Calculated properties

vdW-DF gives hexagonal WMoS2Se2 (space group P-6m2) a directionally averaged hole effective mass (harmonic mean) of 0.749 m0.
LDA gives rhombohedral InZnScO4 (space group R3m) a directionally averaged hole effective mass (harmonic mean) of 1.920 m0.
r2SCAN predicts that cubic MoZnBa2O6 (space group Fm-3m) (ε_biax = -2.25% in the (001) plane) (remark: doubtful) has a directionally averaged hole effective mass (harmonic mean) of 0.721 m0.
PBEsol predicts that orthorhombic LiMgP (space group Pnma) has a directionally averaged hole effective mass (harmonic mean) of 0.325 m0.
LDA predicts that LiCdF3 (space group Pm-3m) (remark: doubtful) has a directionally averaged hole effective mass (harmonic mean) of 0.899 m0.
PBE predicts that orthorhombic GeF2 (space group P212121) (+1.5% uniaxial deformation along [001]) has a directionally averaged hole effective mass (harmonic mean) of 2.443 m0.
PBEsol predicts that LuVS4 (space group I41/amd) (-2% uniaxial strain along [110]) has a directionally averaged hole effective mass (harmonic mean) of 1.043 m0, a strain energy Es of 0.689 meV per atom and a uniaxial stress (tension positive) of -0.473 GPa.
PBEsol gives monoclinic AlGa2Sc3N6 (space group C2/m) a directionally averaged hole effective mass (harmonic mean) of 0.543 m0.
r2SCAN predicts that CdGa2S4 (space group Fd-3m) (-1.2% uniaxial strain along [001]) (remark: doubtful) has a directionally averaged hole effective mass (harmonic mean) of 0.699 m0. Experiment gives unstrained CdGa2S4 (I-4) a hole mass of 0.59 m_e (single crystal, 10 K, analysis of measured exciton spectra).
r2SCAN predicts that tetragonal SnTiBa2O6 (space group P4/mmm) (remark: doubtful) has a directionally averaged hole effective mass (harmonic mean) of 1.455 m0.
r2SCAN gives tetragonal Ti2PbSrO6 (space group P4/mmm) (-3% uniaxial deformation along [001]) (remark: doubtful) a directionally averaged hole effective mass (harmonic mean) of 1.667 m0.
LDA predicts that tetragonal WPbO4 (space group I41/amd) has a directionally averaged hole effective mass (harmonic mean) of 0.803 m0.
PBEsol gives rhombohedral BiLi6NaO6 (space group R-3m) a directionally averaged hole effective mass (harmonic mean) of 1.655 m0.
LDA gives rhombohedral HfLi8O6 (space group R-3) a directionally averaged hole effective mass (harmonic mean) of 1.191 m0.
PBE predicts that trigonal Ti2PbSr3O9 (space group P-3m1) has a directionally averaged hole effective mass (harmonic mean) of 1.124 m0.
PBEsol+D3(BJ) gives monoclinic SnSi2O6 (space group C2) (using the GeSi2O6 cell parameters) (remark: doubtful) a directionally averaged hole effective mass (harmonic mean) of 2.381 m0.